Computed values

ordered PbSe0.2Te0.8 (I4/mmm); DFT-r2SCAN; theoretical energy gap 0.8 eV
Ir3Ta (Pm-3m), on the lattice of ZrIr3; DFT-PBE; theoretical energy gap 0.0 eV
ReFe2Si (Fm-3m), on the lattice of MnFe2Si; DFT-PBE; theoretical energy gap 0.0 eV
cubic perovskite AlLaO3; DFT (LDA); theoretical energy gap 3.4 eV; vs expt.: AlLaO3 (perovskite): band gap 5.6 eV (d-state bandgap)
TaSbS5 (P2/m); DFT-PBE; theoretical energy gap 0.0 eV
CaNa4CS (P-6m2); optB88-vdW; theoretical energy gap 0.0 eV
Cd2Zn2S3Se (P3m1); PBE+U; theoretical energy gap 0.9 eV
ordered Hg0.5Zn0.5PtF6 (P-1); PBEsol0; theoretical energy gap 4.5 eV
WTiO5 (Pmc21); DFT-HSE06; theoretical energy gap 2.2 eV
GeC3 (Pmm2); PBE0@PBE; theoretical energy gap 1.9 eV
GeS (Cmcm); HSE06@PBE; theoretical energy gap 0.9 eV; vs expt.: GeS (Pnma): band gap 1.59 eV (single crystal, room-temperature absorption)
In2La (Imma); DFT-PBEsol; theoretical energy gap 0.0 eV
2H-LiNbS2 (P63/mmc), -3.6% uniaxial strain along [11-20]; DFT-HSE06; theoretical energy gap 1.2 eV
ordered Ga0.5Al0.5N (Pmc21); HSE06@PBE; theoretical energy gap 4.6 eV
CoNiSi2 (P4/mmm); DFT-PBEsol; theoretical energy gap 0.0 eV
ordered MgS0.5Te0.5 (P3m1); GW (G0W0 from PBE); theoretical energy gap 2.9 eV
NiPd2RuSi2 (P3m1); DFT-r2SCAN; theoretical energy gap 0.0 eV
Al2Ir (P4/mmm); DFT-r2SCAN; theoretical energy gap 0.0 eV
NiCo3Si8 (Cmmm), at 16 GPa; PW91; theoretical energy gap 0.0 eV
RuWO4 (Cmmm), -2.25% biaxial strain in the (100) plane, other dimensions held; DFT-PBEsol; theoretical energy gap 0.0 eV
Al4CuRu (P4/nmm), +2% biaxial strain in the (001) plane; DFT-PBE; theoretical energy gap 0.0 eV
RhPd2Ni (Pmm2); DFT-PBEsol; theoretical energy gap 0.0 eV
GeSi5N8 (Pm), +3% biaxial strain in the (001) plane; revPBE; theoretical energy gap 3.5 eV
ordered Sn0.5Ge0.5O (Cmc21); rev-vdW-DF2; theoretical energy gap 1.5 eV
SnTiBa2O6 (P4/mmm), +1.2% uniaxial strain along [001]; DFT-PBE; theoretical energy gap 2.1 eV
ordered In0.5Al0.5P0.5As0.5 (P3m1), -1.6% biaxial strain in the (0001) plane; GW (G0W0 from LDA); theoretical energy gap 0.8 eV
Al5GaP3As3 (P3m1); DFT-r2SCAN; theoretical energy gap 1.5 eV
MgZrRuIn (P4mm); DFT-PBEsol; theoretical energy gap 0.0 eV
Cu3Au-type Zn3Mn, spins alternating (001) planes; DFT-PBEsol; theoretical energy gap 0.0 eV
MoW2Nb (P2/m), +2% biaxial strain in the (001) plane, other dimensions held; AM05; theoretical energy gap 0.0 eV
Ga2HfCo2 (I4/mmm), +1% uniaxial strain along [001]; DFT-PBEsol; theoretical energy gap 0.0 eV
TiTaSi2 (P21/m), on the lattice of HfTiSi2; DFT-PBE; theoretical energy gap 0.0 eV